- beta-HfNBr: DFT-HSE06 computed band gap 2.79 eV
- GaAl2As2P [Cmc21]: DFT-HSE06 computed band gap 2.19 eV
- monoclinic Rb2MgB2O5 [C2, no. 5]: DFT-HSE06 computed band gap 5.03 eV
- tetragonal SrGa2Te4 [I422, no. 97]: DD-r²SCANH with spin-orbit coupling computed band gap 0.89 eV [expt.: SrGa2Te4 (I4/mcm): band gap = 0.93 eV (powder, 295 K, diffuse reflectance)]